| crystal | symmetry | case | measured | method | remark | V/N [A^3/atom] |
|---|---|---|---|---|---|---|
| hcp Co | P63/mmc | spins parallel | Co (P63/mmc): volume 11.08 Å³/atom (diffraction) | LDA | - | 10 |
| Rb3KZn2Pb2 | #6 | -0.75% isotropic strain within the (001) plane | - | PBEsol | - | 38 |
| C4O2Se4 | P21/c | at 3 GPa | - | BEEF-vdW | - | 18 |
| GaAl4As2Sb3 | I-4m2 | -0.5% biaxial strain in the (001) plane | - | PET-OMat-S+D3(BJ) (machine-learned potential) | - | 26 |
| PdPbI6 | #166 | +1.5% isotropic strain within the (0001) plane | - | LAK | - | 45 |
| Te2Se | #160 | at a pressure of 1 GPa | - | rev-vdW-DF2 | - | 30 |
| Cd3LaZr2 | #123 | - | - | SevenNet-l3i5 (machine-learned potential) | doubtful: it relaxed to a cell whose proportions differ from the given one's by over 8% | 24 |
| RuSn2 | I4/mcm | - | volume 19.37 Å³/atom (diffraction) | r²SCAN+SOC | - | 20 |
| Ca2Au5Al2 | #123 | +1% isotropic strain within the (100) plane | - | SevenNet-l3i5 (machine-learned potential) | - | 21 |
| CrCo2PdN | #123 | +2.4% [001] uniaxial strain | - | r2SCAN | - | 11 |
| barium stannate | #148 | - | BaSnO3 (Pm-3m): volume 13.87 Å³/atom (diffraction) | mBEEF | - | 16 |
| CaBi2O6 | #162 | - | - | LAK | - | 15 |